## P1 S1 Te2 Y2 in P3̄m1, No. 164
PBE results
lattice constant a: 3.922 Å
lattice constant c: 11.09 Å
density: 5.574 g/cm³
mean distance to the nearest neighbour: 2.807 Å

## Co₂ZrSi₆ (cobalt zirconium silicide) in P3̄m1, No. 164
PBE results
lattice constant a: 3.689 Å
lattice constant c: 11.25 Å
density: 4.731 g/cm³
mean distance to the nearest neighbour: 2.343 Å
shortest distance from Zr to its first shell of neighbours: 2.754 Å
longest distance from Zr to its first shell of neighbours: 3.037 Å

## HfTiC (hafnium titanium carbide) in R3m, No. 160, (0001) biaxial strain, ε = +0.5%
PBE results
lattice constant a: 3.215 Å
lattice constant c: 15.02 Å
density: 8.835 g/cm³
mean distance to the nearest neighbour: 2.180 Å
shortest distance from Hf to its first shell of neighbours: 2.275 Å
longest distance from Hf to its first shell of neighbours: 2.275 Å

## LiLaPbP₂ (lithium lanthanum lead phosphide) in Pmmm, No. 47, uniaxially strained by -0.75% along [100]
PBE results
lattice constant a: 4.050 Å
lattice constant b: 4.188 Å
lattice constant c: 6.506 Å
density: 6.246 g/cm³
mean distance to the nearest neighbour: 2.701 Å
shortest distance from La to its first shell of neighbours: 3.127 Å

## La1 Sb1 Te1 in P4/nmm, No. 129, (110) biaxial strain, ε = -0.8%
PBE results
lattice constant a: 4.413 Å
lattice constant c: 9.565 Å
density: 6.924 g/cm³
mean distance to the nearest neighbour: 3.188 Å
shortest distance from Te to its first shell of neighbours: 3.230 Å
longest distance from Te to its first shell of neighbours: 3.363 Å
measured: unstrained La1 Sb1 Te1 (P4/nmm): a = 4.399, c = 9.566 Å (single crystal, 273 K, single-crystal X-ray diffraction)

## InAlO3 in R3c, +1% biaxial strain in the (0001) plane
PBE results
lattice constant a: 5.251 Å
lattice constant c: 13.43 Å
density: 5.899 g/cm³
mean distance to the nearest neighbour: 1.962 Å
shortest distance from O to its first shell of neighbours: 1.917 Å
longest distance from O to its first shell of neighbours: 2.310 Å

## intermetallic V₄Zn₅ in I4/mmm, No. 139
PBEsol results
lattice constant a: 8.732 Å
lattice constant c: 3.162 Å
density: 7.310 g/cm³
mean distance to the nearest neighbour: 2.535 Å
shortest distance from V to its first shell of neighbours: 2.509 Å
longest distance from V to its first shell of neighbours: 3.162 Å
measured: a = 8.91, c = 3.22 Å

## Mg6 S5 Se1 in P3m1, No. 156
PBEsol results
lattice constant a: 4.036 Å
lattice constant c: 19.65 Å
density: 2.307 g/cm³
mean distance to the nearest neighbour: 2.454 Å

## ordered Ga₀.₅Al₀.₅P₀.₇₅As₀.₂₅ in Amm2, No. 38
PBE results
lattice constant a: 3.937 Å
lattice constant b: 7.871 Å
lattice constant c: 11.11 Å
density: 3.484 g/cm³
mean distance to the nearest neighbour: 2.394 Å
shortest distance from Al to its first shell of neighbours: 2.375 Å

## InAl₂As₃ (indium aluminum arsenide) in P3m1, No. 156, (0001) biaxial strain, ε = -3%
r2SCAN results
lattice constant a: 3.989 Å
lattice constant c: 10.26 Å
density: 4.624 g/cm³
mean distance to the nearest neighbour: 2.459 Å
shortest distance from In to its first shell of neighbours: 2.547 Å
longest distance from In to its first shell of neighbours: 2.626 Å

## O1 S3 Tl2 Y2 in Pm, No. 6
PBEsol results
lattice constant a: 6.630 Å
lattice constant b: 3.804 Å
lattice constant c: 7.825 Å
density: 6.142 g/cm³
mean distance to the nearest neighbour: 2.595 Å
β of the conventional cell: 106.8 °

## NiSi in Pmmn, +2.4% uniaxial strain along [010]
PBEsol results
lattice constant a: 2.896 Å
lattice constant b: 3.331 Å
lattice constant c: 4.684 Å
density: 6.379 g/cm³
mean distance to the nearest neighbour: 2.337 Å
shortest distance from Ni to its first shell of neighbours: 2.337 Å
measured: NiSi (Pmmn): a = 3.021 Å (synchrotron powder XRD, on the paper's own axes); unstrained NiSi (Pnma): density 5.93 g/cm³